{"compound": "ordered Hf0.6Zr0.4N", "space_group": "C2/m", "system": "+4.5% equibiaxial strain in (001)", "method": "SevenNet-l3i5 (machine-learned potential)", "volume [Å³ per atom]": 12.5}
{"compound": "α-cobalt", "method": "DFT (PBEsol)", "remark": "doubtful", "mean Fermi velocity [10⁵ m/s]": 3.352}
{"compound": "VCl3 (vanadium(III) chloride)", "space_group": "R-3", "system": "P = 6 GPa", "method": "DFT-LDA", "net magnetic moment [μB per atom]": 0.50}
{"compound": "VO2 (vanadium dioxide)", "space_group": "Fm-3m", "method": "DFT (PBE)", "density [g/cm³]": 5.096, "mean distance to the nearest neighbour [Å]": 2.063, "lattice constant a [Å]": 4.764, "shortest distance from V to another atom [Å]": 2.063, "measured": "VO2 (monoclinic, P21/c): density 4.65 g/cm³ (X-ray density)"}
{"compound": "ScBSb2", "space_group": "P3m1", "method": "DFT-LDA", "volume [Å³ per atom]": 22.0}
{"compound": "Rh3Te8", "space_group": "R-3", "system": "ε_[1-100] = -0.75%, uniaxial", "method": "PET-OMat-S (machine-learned potential)", "energy relative to the unstrained cell [meV/atom]": 0.311, "uniaxial stress, positive in tension [GPa]": -0.535}
{"compound": "Hg2STe", "space_group": "P-4m2", "system": "+1.5% uniaxial strain along [001]", "method": "DFT-LDA", "volume [Å³ per atom]": 29.1}
{"compound": "θ-Al2O3", "space_group": "C2/m", "system": "+2.25% shear strain between [001] and [010]", "method": "rigid-ion Morse (force field)", "lowest optical phonon at the zone centre (negative if imaginary) [cm⁻¹]": 176.5}
{"compound": "Cu3Au-type AuAg3", "method": "r2SCAN meta-GGA", "density of states within about 0.2 eV of the Fermi level [states/eV per atom]": 0.257, "shear modulus (Hill average) [GPa]": 30.23, "Young's modulus (Hill average) [GPa]": 83.39, "elastic constant C11 [GPa]": 138.2, "elastic constant C12 [GPa]": 104.0, "elastic constant C44 [GPa]": 44.28}
{"compound": "Mn3SnP", "space_group": "R-3m", "method": "DFT (PBE)", "density [g/cm³]": 6.272, "mean distance to the nearest neighbour [Å]": 2.342, "lattice constant a [Å]": 5.831, "lattice constant c [Å]": 8.483, "mean distance from the P site to its 6 nearest neighbours [Å]": 2.198}
{"compound": "CdZn4Se5", "space_group": "I-4m2", "method": "DFT (PBEsol)", "lattice constant a [Å]": 4.038, "lattice constant c [Å]": 28.80, "density [g/cm³]": 5.436, "mean distance to the nearest neighbour [Å]": 2.464}
{"compound": "Ga3P2As", "space_group": "P3m1", "system": "-1.6% biaxial strain in the (0001) plane", "method": "CHGNet 0.3.0+D3(BJ) (machine-learned potential)", "energy relative to the unstrained cell [meV/atom]": 3.149, "mean in-plane stress, positive in tension [GPa]": -1.482}
{"compound": "TaNbS4", "space_group": "P-6m2", "method": "rVV10", "lowest optical phonon at the zone centre (negative if imaginary) [cm⁻¹]": 28.89}
{"compound": "TaNbW2Si8", "space_group": "Cmmm", "system": "Cmmm order with 100% unlike pairs", "method": "DFT (PBEsol)", "density [g/cm³]": 8.613, "mean distance to the nearest neighbour [Å]": 2.640}
{"compound": "PtAg3", "space_group": "Pm-3m", "method": "DFT (PBE)", "lowest optical phonon at the zone centre (negative if imaginary) [cm⁻¹]": 106.9}
{"compound": "Sn2GeSi", "space_group": "Pmm2", "system": "-1% uniaxial strain along [001]", "method": "GFN1-xTB (tight binding)", "energy relative to the unstrained cell [meV/atom]": 0.321, "uniaxial stress, positive in tension [GPa]": -0.402}
{"compound": "ordered Hf0.5Zr0.5O2", "space_group": "P-4m2", "system": "uniaxial strain ∥ [001]: +3.6%, transverse dimensions constant", "method": "DFT (PBEsol)", "static dielectric constant": 107.7, "measured": "Hf0.5Zr0.5O2 (alloy, Pca21): static permittivity 33.66 (at 100 kHz, 12 nm ALD ferroelectric film between TiN electrodes, annealed at 500 °C, from butterfly-shaped voltage sweep, capacitance-voltage)"}
{"compound": "Nd2CuO4 (neodymium cuprate)", "space_group": "I4/mmm", "method": "DFT (PBEsol)", "lattice constant a [Å]": 3.895, "lattice constant c [Å]": 11.76, "density [g/cm³]": 7.745, "mean distance to the nearest neighbour [Å]": 2.148, "measured": "a = 3.944 Å (tetragonal), density 7.3 g/cm³ (tetragonal)"}
{"compound": "Ga2SeS", "system": "sheet", "method": "PBE0@PBE", "calculated smallest direct gap [eV]": 3.258}
{"compound": "CoSi (cobalt monosilicide)", "space_group": "P63/mmc", "system": "optimized from the NiAs prototype", "method": "DFT (PBEsol)", "formation energy [eV per atom]": -0.44, "measured": "CoSi (P213): formation enthalpy -100 kJ/mol (298 K)"}
{"compound": "skutterudite LaOs4Sb12", "system": "P = 6 GPa", "method": "r2SCAN meta-GGA", "calculated band gap [eV]": 0.00, "measured": "LaOs4Sb12 (filled skutterudite, Im-3) at ambient pressure: band gap 0 eV (a metal, no gap)"}
{"compound": "LuOI (lutetium oxyiodide)", "space_group": "P4/nmm", "method": "PBE+D3(BJ)", "volume [Å³ per atom]": 22.5, "measured": "volume 22.80 Å³/atom (293 K, diffraction)"}
{"compound": "Fe5TiO8", "space_group": "R-3m", "method": "DFT (PBE)", "remark": "not the ground state", "volume [Å³ per atom]": 11.1}
{"compound": "columbite-type tin dioxide", "method": "DFT-LDA", "mean electron effective mass [electron masses]": 0.16, "measured": "SnO2 (P42/mnm): electron mass 0.3 m_e (density-of-states)"}